Simulation summary

At the r²SCAN+U level, bismuth nickel manganese oxide (Bi₂NiMnO₆) (C2/c, No. 15) shows a max. atomic moment of 2.73 μB, a net magnetization of 0.50 T and an energy gain of the FM state over the most stable alternative spin configuration of 13 meV per magnetic atom. As measured, Bi2NiMnO6 (monoclinic rock-salt ordered double perovskite, C2) has a saturation moment per atom of 0.41 μB (ceramic, 5 K, SQUID magnetometry).
At the r2SCAN level, Fe5 Si1 (P3̄m1, No. 164) shows a max. atomic moment of 2.73 μB, a net magnetization of 2.12 T, a magnitude of the spin polarization at the Fermi level of 48 % and an energy gain of the FM state over the most stable alternative spin configuration of 52 meV per magnetic atom.
At the r²SCAN+U level, Ba2Fe2O5 (P4/mmm) shows a max. atomic moment of 3.72 μB, a net magnetization of 0.00 T and an energy gain of the FM state over the most stable alternative spin configuration of -287 meV per magnetic atom. In the lab, BaFeO2.5 (monoclinic vacancy-ordered perovskite, P21/c) shows an ordered moment of 4.2 μB (for Fe, 300 K, neutron powder diffraction).
According to r2SCAN, As2 Ba1 Cu2 O8 (P2₁/c, No. 14) has a max. atomic moment of 0.69 μB, a net magnetization of 0.00 T and an energy gain of the FM state over the most stable alternative spin configuration of -13 meV per magnetic atom.
According to r²SCAN+U, barium hypomanganate (Ba₃Mn₂O₈) (R3̄m, No. 166) has a max. atomic moment of 1.53 μB, a net magnetization of 0.00 T and an energy gain of the FM state over the most stable alternative spin configuration of -2 meV per magnetic atom.
At the r²SCAN+U level, barium manganese tantalate (Ba₃MnTa₂O₉) (P3̄m1, No. 164) shows a max. atomic moment of 4.25 μB, a net magnetization of 0.00 T and an energy gain of the FM state over the most stable alternative spin configuration of -3 meV per magnetic atom.
At the r2SCAN level, Al1 Fe1 Mn1 (P6₃/mmc, No. 194) shows a max. atomic moment of 3.48 μB, a net magnetization of 1.73 T, a magnitude of the spin polarization at the Fermi level of 40 % and an energy gain of the FM state over the most stable alternative spin configuration of 27 meV per magnetic atom.
At the r2SCAN level, CsCl-type titanium(IV) carbide (remark: the magnetic order is undecided) shows a max. atomic moment of 0.50 μB, a net magnetization of 0.37 T, a magnitude of the spin polarization at the Fermi level of 10 % and an energy gain of the FM state over the most stable alternative spin configuration of 46 meV per magnetic atom.